Computed values

1. rock-salt BaTe, (110) surface, 9.8 Å thick film: DFT-PBEsol mean distance to the nearest neighbour 3.357 Å, distance between the film's outermost nuclei 7.349 Å, shortest distance between two atoms 3.336 Å
2. FeCu4Al5 (P4/mmm), (101) surface, 8.6 Å film: DFT (LDA) (remark: doubtful) work function 4.60 eV
3. Cs2SiF6 (Fm-3m), (110) surface, 6.3 Å thick film: HSE06@PBE electron affinity 1.07 eV
4. Fe2VN3 (P3m1): DFT-PBEsol lattice constant a 2.994 Å, lattice constant c 7.392 Å
5. D019 YAl3 (P63/mmc): PET-MAD-S 1.6 (machine-learned potential) energy of formation -0.47 eV/atom; vs lab value: formation enthalpy -186 kJ/mol (give or take 0.019, at 298 K, by high-temperature Calvet calorimetry)
6. ZrSeTe (P3m1), sheet, 2 layers: DFT (LDA) (remark: doubtful) work function 5.14 eV
7. PdSeS (P21/c), (001) surface, 11.4 Å thick film: DFT-PBEsol mean distance to the nearest neighbour 2.272 Å, distance between the film's outermost nuclei 9.780 Å, shortest distance between two atoms 2.071 Å
8. Hf3ZrCN3 (Pmm2): DFT-r2SCAN density of states within about 0.4 eV of the Fermi level 0.274 states/eV per atom
9. cotunnite-type CaH2 (Pnma), (100) surface, 11.8 Å thick film: HSE06@PBE electron affinity 1.66 eV
10. SmMn2Si2 (I4/mmm): DFT-PBEsol largest spin moment on one atom 5.365 μB
11. zinc-blende SiGe (F-43m): DFT (LDA) longitudinal speed of sound in a polycrystal 6.444 km/s, transverse speed of sound in a polycrystal 3.910 km/s, elastic Debye temperature 469.4 K
12. Cr3Te2Se (P-6m2): DFT-PBEsol net moment 1.97 μB/atom
13. MoSSe (P-6m2), neutral Mo vacancy (next to 6 S), 24-atom host supercell, chemical potentials taken from the elemental phases: DFT (LDA) (remark: doubtful: it includes the strain energy of another functional's geometry) defect formation energy 7.03 eV
14. Z-phase NbCrN, Mn at the Cr position, sublattice concentration 1/8: MACE-MPA-0 (machine-learned potential) substitution energy 0.24 eV
15. InGa2AlO6 (R3), neutral Al vacancy, 40-atom host supercell, chemical potentials taken from the elemental phases: PET-OMat-S (machine-learned potential) defect formation energy 12.07 eV
16. GeSi2N4 (Cc), neutral Ge vacancy, 28-atom cell, from the pure elements: PBE+D3(BJ) (remark: doubtful: it includes the strain energy of another functional's geometry) defect formation energy 7.68 eV
17. Ir3Pt (Cmmm), Ag at the Pt position, sublattice concentration 1/8: vdW-DF-cx (remark: doubtful: it includes the strain energy of another functional's geometry) substitution energy 1.12 eV
18. ScAlSi2O7 (C2): SevenNet-l3i5+D3(BJ) (machine-learned potential) volume 10.5 Å³/atom
19. TiVGe4 (F222): DFT-r2SCAN density of states within about 0.2 eV of the Fermi level 0.423 states/eV per atom
20. CdZnCl4 (C2/m), ultrathin sheet, thickness 1 layer: PBE+D3(BJ) ionization energy 7.86 eV
21. InGaSb2 (P3m1), (11-20) surface, 11.1 Å thick film: PET-MAD-S 1.6+D3(BJ) (machine-learned potential) surface energy 0.54 J/m2
22. Al2PAs (R3m), (11-20) surface, 5.9 Å thick film: HSE06@PBE calculated band gap 0.96 eV
23. Ga2TeSe (R3m), ultrathin sheet, thickness 1 layer: HSE06@PBE (remark: doubtful) ionization energy 5.79 eV
24. CuSnO2 (P4mm): DFT (LDA) (remark: doubtful: it includes the strain energy of another functional's geometry) energy of formation -1.02 eV/atom
25. PdPtBrCl3, ultrathin sheet: r2SCAN+D3(BJ)-ATM+SOC (remark: doubtful: it includes the strain energy of another functional's geometry) energy of formation -0.51 eV/atom
26. GaAlAsSb (P3m1), (11-20) surface, 8.4 Å thick film: PET-OMAD-S (machine-learned potential) surface energy 0.54 J/m2
27. ReRu (P-3m1), (10-10) surface, 4.8 Å thick film: DFT-PBEsol (remark: doubtful: it includes the strain energy of another functional's geometry) surface energy 3.32 J/m2
28. FeCu (P4/mmm), (110) surface, 7.0 Å film: DFT-PBEsol mean distance to the nearest neighbour 2.420 Å, distance between the film's outermost nuclei 5.193 Å, shortest distance between two atoms 2.388 Å
29. W2MoSi6 (Fmmm), neutral C in an interstitial position, 27-atom host supercell, chemical potentials taken from the elemental phases: DFT-PBEsol (remark: doubtful: it includes the strain energy of another functional's geometry) defect formation energy 4.26 eV
30. Bi3SbTe6 (Pm): PET-OMat-S+D3(BJ) (machine-learned potential) (remark: doubtful) energy of mixing from Bi2Te3 and Sb2Te3 in the R-3m structure 0.605 meV/atom
31. ZnP2, (001) film, about 14 Å thick, with Sb for the outermost P: DFT-PBEsol ionization energy 4.41 eV
32. LuScGeSiO7 (P1): DFT-r2SCAN density 5.217 g/cm³, mean distance to the nearest neighbour 1.762 Å, lattice constant a 4.809 Å, lattice constant b 5.477 Å, lattice constant c 5.534 Å, mean distance from Sc to its 6 nearest neighbours 2.128 Å